{"formula": "Cs2MgPb", "sg": "P4/nmm", "xc": "r²SCAN", "magnetic moment [μB per atom]": 0.00}
{"formula": "Cs5Co3O8", "sg": "P1", "xc": "a learned potential, on a structure that the potential relaxed and DFT didn't", "MLIP-relaxed volume (no DFT relaxation) [Å^3/atom]": 20.45, "formation energy from a machine-learning potential on its own relaxed structure without DFT relaxation [eV per atom]": -1.348, "energy relative to competing phases from a machine-learning potential, on a geometry optimized with the potential but not with DFT [meV per atom]": 91}
{"formula": "NaOH", "sg": "Pnma", "xc": "r²SCAN", "ΔH_f [eV per atom]": -1.42, "measured": "NaOH (Cmcm): formation enthalpy = -425.61 kJ/mol (298.15 K)"}
{"formula": "Lu2MnPt2", "sg": "Cmmm", "xc": "r²SCAN", "largest atom-resolved magnetic moment [Bohr magnetons]": 4.15, "net magnetization [T]": 0.00, "absolute value of the spin polarization at E_F [%]": 0.0, "energy by which FM order is favored over the best competing order [meV per magnetic atom]": -27}
{"formula": "Ga3Al5O12", "sg": "R3", "case": "gap: HSE06, wavelength: 589, thickness: 500", "xc": "r2SCAN with independent particles and HSE06's gap, where absorption reaches 1 per μm", "remark": "by direct transitions alone, 0.11 eV above the indirect gap", "photon energy at which the absorption coefficient reaches 1 μm⁻¹ [eV]": 6.54}
{"formula": "CaCo2", "sg": "Fd-3m", "xc": "PBE", "average volume per atom [Å^3/atom]": 15.7}
{"formula": "TlBiSbTe2", "sg": "R-3m", "xc": "r2SCAN+rVV10", "average volume per atom [Å^3/atom]": 33.4}
{"formula": "FeBe4Al", "sg": "F-43m", "case": "no spin", "xc": "r²SCAN", "K_0 [GPa]": 161}
{"formula": "RbAgBr3", "sg": "Pm-3m", "xc": "r2SCAN+rVV10", "average volume per atom [Å^3/atom]": 30.3}
{"formula": "α-cristobalite GaPO4", "xc": "PBE", "average volume per atom [Å^3/atom]": 15.0, "measured": "volume = 13.89 Å³/atom (diffraction)"}
{"formula": "RbNaBa2Cl6", "sg": "Fm-3m", "xc": "PBEsol", "computed VBM–CBM gap [eV]": 3.55}
{"formula": "Na2AgSb", "sg": "Cmcm", "xc": "r²SCAN", "shear modulus [GPa]": 16, "modulus of elasticity [GPa]": 40}